MACE-MPA-0 (machine-learned potential) run on BaLaIn₄ in P6/mmm finished: elastic constant C44 = 20.14 GPa, highest zone-centre vibration of the computed cell = 145.2 cm⁻¹, Poisson's ratio (Hill average) = 0.228, longitudinal speed of sound in a polycrystal = 2.802 km/s, transverse speed of sound in a polycrystal = 1.664 km/s, elastic Debye temperature = 172.9 K
rVV10 run on HfSnS₄ in P2/m finished: volume = 23.4 Å³/atom
HSE06 run on SiO2 in I41/amd finished: calculated smallest direct gap = 9.156 eV; vs experiment: SiO2 (P42/mnm): optical gap = 8.75 eV (single crystal, 290 K, optical absorption threshold)
HSE06 run on Ti₃InN in Cmmm finished: density of states within about 0.2 eV of the Fermi level = 0.540 states/eV per atom